DFT results

formula & symmetry & system & experimental value & method & formation enthalpy [eV atom⁻¹] \\
\hline
Ca2BeSi2O7 & P-421m & - & - & revTPSS & -3.03 \\
Mo2OsB2 & Pnnm & - & - & r²SCAN & -0.37 \\
Ta-Ru compound TaRu$_5$ & P$\bar{6}$2m & - & - & r²SCAN & -0.10 \\
Hf$_3$C$_2$N & Immm & - & - & r²SCAN & -1.45 \\
Li-Hg-Bi compound Li$_2$HgBi & I4/mmm & - & - & r2SCAN+rVV10 & -0.42 \\
Hg2SeS & P-4m2 & - & - & r2SCAN+rVV10 & -0.21 \\
orthorhombic SiAs$_2$ & - & - & formation enthalpy = -11.1 kJ/mol (298 K, direct synthesis drop calorimetry) & r2SCAN+rVV10 & -0.10 \\
Fe3Sn4 & C2/m & - & - & r²SCAN & 0.12 \\
lanthanum carbide (LaC) & I4/mmm & - & - & r²SCAN & 0.24 \\
La-Pd-Al compound La$_2$Pd$_2$Al & C2/c & - & - & r²SCAN & -0.82 \\
Sr3Ac2Ge4 & P21/c & - & - & r²SCAN & -0.79 \\
BaSn(BO3)2 & R-3 & - & - & r2SCANh & -2.62 \\
Mg-Pd-Bi compound MgPdBi & F$\bar{4}$3m & - & - & r2SCAN+rVV10 & -0.49 \\
ZrGa3 & I4/mmm & - & - & r²SCAN & -0.51 \\
pyrochlore Y$_2$Hf$_2$O$_7$ & Fd$\bar{3}$m & - & - & r²SCAN & -3.83 \\
stibnite Sb2S3 & Pnma & - & formation enthalpy = -36 kcal/mol (298 K) & r2SCAN+rVV10 & -0.32 \\
Ti6ON5 & C2/m & - & - & r²SCAN & -2.09 \\
titanium vanadium carbide (TiV$_5$C$_6$) & C2/m & - & - & r²SCAN & -0.61 \\
magnesium gallium telluride (MgGa$_2$Te$_4$) & I$\bar{4}$ & - & - & HSE & -0.61 \\
Pd-In-Al compound Pd$_2$InAl & P4/mmm & - & - & GGA-PBEsol & -0.73 \\
K-Sr compound K$_3$Sr & Pm$\bar{3}$m & - & - & r²SCAN & 0.12 \\
CrPS$_3$ & C2/m & - & - & r2SCAN+rVV10 & -0.59 \\
barium vanadium oxide (Ba$_2$VO$_4$) & P2$_1$/c & - & - & r2SCAN+U & -2.96 \\
vanadium molybdenum arsenide (VMoAs$_2$) & Pmc2$_1$ & - & - & r²SCAN & -0.45 \\
Ba-Pd compound Ba$_2$Pd$_3$ & Cmce & - & - & r²SCAN & -0.63 \\
Rh-Ta-Ga compound Rh$_2$TaGa & I4/mmm & - & - & r²SCAN & -0.71 \\
strontium lanthanum telluride (SrLa$_2$Te$_4$) & I$\bar{4}$2d & - & - & r2SCAN+rVV10 & -1.93 \\
orthorhombic Er-Fe-Ga compound ErFe6Ga6 & Immm & - & - & r²SCAN & -0.28 \\
erbium nickel antimonide (Er$_5$Ni$_2$Sb) & I4/mcm & no spin & - & r²SCAN & -0.60 \\
Zr-Au compound Zr$_5$Au$_3$ & P4/mmm & - & - & r²SCAN & -0.46 \\
neodymium boride (NdB) & Cmcm & - & - & rev-vdW-DF2 & -0.34 \\
Sc-Ti-Ni-Sn compound ScTiNi$_2$Sn$_2$ & R3m & - & - & r2SCAN+rVV10 & -0.62 \\